Simulation summary

Within DFT (PBEsol), a 2D form of WSSe (remark: doubtful) is found to have an electron affinity of 3.46 eV.
GeSi7C8 (space group P3m1) was studied in PET-OMat-S (machine-learned potential), where its formation energy equals -0.17 eV per atom.
HgZnSSe (space group R3m) was studied in DFT (PBEsol), where its shear modulus (Hill average) equals 20.09 GPa, its Young's modulus (Hill average) equals 54.19 GPa, its elastic constant C11 equals 85.08 GPa, its elastic constant C12 equals 41.20 GPa, its elastic constant C13 equals 44.26 GPa and its elastic constant C33 equals 114.1 GPa.
Within revPBE, orthorhombic ordered Ge0.875Si0.125 (space group Amm2) (+6.75% shear strain between [001] and [100]) is found to have a computed band gap of 0.00 eV.
Bi2Sb2Se3STe2 (space group Pm) was studied in PBE+D3(BJ), where its volume equals 28.3 Å³ per atom.
A 2D form of WReSe4 was studied in DFT (PBEsol), where its work function equals 4.26 eV.
Within DFT (PBEsol), rhombohedral Cr2AlTaSe6 (space group R3) is found to have a magnetic moment of 0.43 μB per atom.
Within DFT (PBEsol), BaNi2PAs (space group I4mm) (-0.5% biaxial strain in the (001) plane) is found to have a volume of 18.6 Å³ per atom.
trigonal Y2InN3 (space group P-3m1) (+2% uniaxial strain along [0001]) was studied in DFT (LDA), where its volume equals 13.6 Å³ per atom.
rhombohedral Y3InN4 (space group R-3m) was studied in DFT (LDA), where its bulk modulus equals 183 GPa.
Within DFT (PBE), hexagonal Ta2Nb2CrWN6 (space group P-6) (remark: doubtful) is found to have a volume of 11.0 Å³ per atom.
Within DFT (PBEsol), tetragonal Hf2ZrTiO8 (space group P-42m) is found to have a lattice constant a of 5.037 Å, a lattice constant c of 5.043 Å, a density of 8.098 g/cm³, a mean distance to the nearest neighbour of 1.991 Å, a shortest distance from Zr to its first shell of neighbours of 2.093 Å and a longest distance from Zr to its first shell of neighbours of 2.317 Å.
Within DFT (r2SCAN), In2Ga2SeTe3 (space group Pmm2) (+1.5% shear strain between [001] and [100]) is found to have a computed band gap of 0.00 eV.
orthorhombic KMn2F7 (space group Cmmm) was studied in PBE+U, where its largest spin moment on one atom equals 3.850 μB.
Ba2FeVO6 (space group Pmm2) was studied in DFT (PBE), where its density of states within about 0.2 eV of the Fermi level equals 0.270 states/eV per atom, its spin polarisation near the Fermi level equals -37.08 % and its largest spin moment on one atom equals 3.300 μB.
trigonal ordered Na0.5Li2.5As (space group P3m1) was studied in DFT (PBEsol), where its shear modulus (Hill average) equals 24.70 GPa, its Young's modulus (Hill average) equals 59.27 GPa, its elastic constant C11 equals 77.79 GPa, its elastic constant C12 equals 18.05 GPa and its elastic constant C13 equals 11.28 GPa.
Within DFT (PBEsol), orthorhombic Co3Pd2Ge2Si3 (space group Cmmm) (on the lattice of Ru3Pd2Ge2Si3) is found to have a spin polarisation near the Fermi level of -34.63 % and a largest spin moment on one atom of 0.652 μB.
tetragonal LuNaSSe (space group I4_1md) was studied in DFT (PBE), where its static dielectric constant equals 22.4.
monoclinic rhodium silicide (space group P2_1/c) (-2.4% uniaxial strain along [001]) was studied in DFT (PBEsol) (remark: doubtful: the average over energy may be far from the value at the Fermi level itself, and can even change the other way), where its density of states within about 0.2 eV of the Fermi level equals 0.079 states/eV per atom.
rhombohedral YZnFeO4 (space group R3m) was studied in DFT (PBEsol), where its density equals 5.338 g/cm³, its mean distance to the nearest neighbour equals 1.969 Å, its lattice constant a equals 3.478 Å, its lattice constant c equals 24.42 Å and its mean distance from the Y site to its 6 nearest neighbours equals 2.251 Å.
Hf2ZrTaSe8 (space group P2/m) (+1% uniaxial strain along [010]) was studied in r2SCAN+D3(BJ), where its volume equals 24.4 Å³ per atom.
Within WC, a 2D form of germanium monosulfide (-1.2% biaxial strain in its plane) is found to have an ionization energy of 4.52 eV.
Within PET-MAD-S 1.6+D3(BJ) (machine-learned potential), monoclinic SnPtS4 (space group P2/m) is found to have a volume of 20.7 Å³ per atom.
A 2D form of Hf2MoSnS8 was studied in DFT (LDA) (remark: doubtful), where its work function equals 6.02 eV.
Experimentally, LaTiO3 (Pm-3m) has a volume of 12.05 Å³/atom (diffraction). cubic LaTiO3 (space group Pm-3m) was studied in SevenNet-l3i5 (machine-learned potential), where its volume equals 12.4 Å³ per atom.
Measurements on CaTiO3 (Pnma) find an electronic permittivity of 5.7 (single crystal, infrared reflectivity fit). Measurements on CaTiO3 (perovskite, Pnma) find a refractive index of 2.34 (at 589 nm) and a size of the birefringence of 0.017 (at 589 nm). cubic CaTiO3 (space group Pm-3m) was studied in DFT (PBEsol), where its lowest optical phonon at the zone centre (negative if imaginary) equals -136.1 cm⁻¹, its mean electronic relative permittivity equals 6.315, its long-wavelength refractive index (mean over directions) equals 2.513 and its birefringence (extraordinary less ordinary index) equals 0.000.
When WSe2 (P63/mmc) is measured, the Young's modulus is 258.6 GPa (monolayer). 2H-tungsten diselenide (space group P6_3/mmc) was studied in rev-vdW-DF2, where its shear modulus (Hill average) equals 36.61 GPa, its Young's modulus (Hill average) equals 87.65 GPa, its elastic constant C11 equals 191.6 GPa, its elastic constant C12 equals 38.32 GPa and its elastic constant C13 equals 9.28 GPa.
Measurements on LiI (P63mc) find an optical gap of 6.12 eV (film, exciton spectrum). hexagonal lithium iodide (space group P6_3mc) was studied in GW (G0W0@PBE), where its computed band gap equals 6.36 eV.
Within PBE+D3(BJ), trigonal Al4Te2SeS (space group P3m1) (+1.6% biaxial strain in the (0001) plane, other dimensions held) is found to have a mean distance to the nearest neighbour of 2.533 Å, a shortest distance from Se to its first shell of neighbours of 2.510 Å and a longest distance from Se to its first shell of neighbours of 2.510 Å.
Within rVV10, trigonal ordered Ge1.5Si0.5C (space group P3m1) (at 2 GPa) is found to have a change in volume of -3.255 %.
Within SCAN, rhombohedral GeNbO4 (space group R-3m) (remark: doubtful: it includes the strain energy of another functional's geometry) is found to have a formation energy of -1.89 eV per atom.
Cd3S2Se (space group P3m1) (+2% uniaxial strain along [0001], other dimensions held) was studied in DFT (PBE), where its computed band gap equals 0.57 eV.